[RPA@r²SCAN] BSiSbN4 in R3: formation energy = -0.31 eV/atom
[MGGAC] MgSiAsP in C2, C2 configuration: mean electron effective mass = 0.36 m_e
[r2SCAN] Hf3Zr2N4 in C2/m, (001) biaxial strain, ε = +2.4%: longest distance from N to its first shell of neighbours = 2.342 Å, strain normal to the (001) plane = -1.834 %
[HSE06] Ga4SnSb2Te in Cm (remark: doubtful: it includes the strain energy of another functional's geometry): formation energy = -0.19 eV/atom
[HSE06] wurtz-stannite copper zinc silicon sulfide, under uniaxial strain of +1.5% in the [001] direction: volume = 18.4 Å³/atom; vs expt.: unstrained Cu2ZnSiS4 (Pmn21): volume 18.26 Å³/atom (296 K, diffraction)
[PET-OMat-S (machine-learned potential)] TiTa2CoAl8 in Pmm2: lowest optical phonon at the zone centre (negative if imaginary) = 82.83 cm⁻¹
[PBEsol] Hf2Nb2B3 in C2/m, (001) biaxial strain, ε = +2%: density of states within about 0.2 eV of the Fermi level = 0.465 states/eV per atom, energy relative to the unstrained cell = 10.55 meV/atom, mean in-plane stress, positive in tension = 6.015 GPa
[LDA] ordered BiSbS0.5Te2.5 in R3m, uniaxially strained by +2% along [11-20], zero transverse strain: calculated smallest direct gap = 0.445 eV
[PBEsol] BaRu2SnO6 in P4/mmm: net magnetic moment = 0.23 μB/atom
[r2SCAN] Ta2V4FeIr in Pm, +0.5% uniaxial strain along [010]: longest distance from Ir to its first shell of neighbours = 2.775 Å, mean transverse strain = -0.112 %
[r2SCAN] spinel ZnTi2O4 (remark: doubtful: the cells may be in different spin or electronic states, so their differences needn't come from the stated change): volume = 10.8 Å³/atom
[PBEsol] Ir3Co4 in R3m, under uniaxial strain of -1% in the [1-100] direction: mean transverse strain = 0.251 %